[r2SCAN+U] MnGa3O6 (C2/m, monoclinic): max. atomic moment = 3.44 Bohr magnetons, μ_0M_s = 0.00 T, E(lowest non-FM order) − E(FM) = -24 meV per magnetic atom
[DFT-r2SCAN] MnSiN2 (I-42d, tetragonal): E_f = -1.05 eV per atom
[r2SCAN+rVV10] NbO(SeO3)F (P2_1/c, monoclinic): crystal density = 4.33 g/cm³, E_hull (compound itself excluded from the hull) = -8 meV per atom, cohesive energy of the solid = 5.22 eV per atom
[r2SCAN+rVV10] MnPo2 (P-3m1, trigonal): average volume per atom = 29.1 Å³/atom
[DFT-r2SCAN] Sr3PtTe4 (C2/m, monoclinic): magnetic moment per atom = 0.00 μB/atom
[r2SCAN+rVV10] Al2Se3 (Cmc2_1, orthorhombic), non-spin-polarized: average volume per atom = 24.5 Å³/atom [measured: Al2Se3 (Cc): volume = 24.63 Å³/atom (diffraction)]
[r2SCAN+U] Mn3PdF8 (R-3), (2-1-13) surface: E_surf = 0.71 J/m^2
[DFT-r2SCAN] RbTlBiF6 (P21/c), (100) surface (remark: may be polar): E_surf = 1.16 J/m^2
[r2SCAN+rVV10] BiRuO4 (Pna21): calculated bandgap energy = 0.54 eV
[the learned potential PET-MAD, at its own relaxed structure and not DFT's] apatite-type Ba5As3O12F: mean atomic volume of the MLFF-optimized structure = 17.69 Å³/atom, MLIP formation energy (MLIP-relaxed structures) = -2.661 eV per atom, energy relative to competing phases from a machine-learning potential at its own optimized geometries = -2 meV per atom
[DFT-r2SCAN] Cs2Mg2Be3F12 (P2_13, cubic): K0 = 52 GPa
[DFT-r2SCAN] TiCrRuSi (F-43m): average volume per atom = 13.2 Å³/atom
[DFT-r2SCAN] CdZn2S3 (010) (Cc, monoclinic): valence band maximum below the vacuum level = 6.22 eV
[DFT-r2SCAN] W3SiN6 (P31m, trigonal): average volume per atom = 10.8 Å³/atom
[DFT-r2SCAN] V3PdAu2 (Pmmn, orthorhombic): K0 = 136 GPa
[DFT-r2SCAN] Ga2TaO3 (P2): average volume per atom = 13.8 Å³/atom
[DFT-r2SCAN] Mn3Pd5 (Cmmm): E_f = -0.48 eV per atom
[the learned potential PET-MAD, at its own relaxed structure and not DFT's] Lu2ZnO4 (Pmn2_1, orthorhombic): mean atomic volume of the MLFF-optimized structure = 12.66 Å³/atom, MLIP formation energy (MLIP-relaxed structures) = -3.144 eV per atom, energy relative to competing phases from a machine-learning potential at its own optimized geometries = 92 meV per atom
[HSE06, on r2SCAN's cells] Rb2K4CdP2Te (R-3m): HSE06 band gap pressure coefficient = 147 meV per GPa, HSE06 band gap volume deformation potential = -2.32 eV
[r2SCAN+U+rVV10] AgMnSbO4F2 (P2_1/c, monoclinic): E_f = -1.69 eV per atom
[DFT-r2SCAN] YMgPd (P-62m, hexagonal): E_f = -0.69 eV per atom
[DFT-r2SCAN] Er2LuC2 (P63/mmc): E_f = -0.49 eV per atom
[DFT-r2SCAN] InGe (P-4m2, tetragonal): magnetic moment per atom = 0.00 μB/atom
[r2SCAN+U] Ge2O3 (R-3c, rhombohedral): average volume per atom = 16.9 Å³/atom
[r2SCAN+rVV10] In2GeSe2 (P-3m1, trigonal): average volume per atom = 25.1 Å³/atom
[DFT-r2SCAN] Cr5CoGa3 (I4mm, tetragonal): average volume per atom = 13.2 Å³/atom
[diffusion Monte Carlo on cohesion (with LDA's fixed nodes)] SrSiN2 (P2_1/c, monoclinic): E_coh (DMC) = 5.39 eV per atom
[r2SCAN+U] NiGaMoO4 (Imma, orthorhombic): K0 = 199 GPa
[DFT-r2SCAN] Ta9Os15Al8 (F-43m, cubic): average volume per atom = 15.0 Å³/atom
[DFT-r2SCAN] Nb3Mn (Cmmm, orthorhombic): E_f = 0.02 eV per atom
[DFT-PBEsol] Zr6MnRu3Al2O2 (R-3m, rhombohedral): K0 = 182 GPa
[DFT-r2SCAN] Y2CoTi2N5 (C2/m, monoclinic): average volume per atom = 11.2 Å³/atom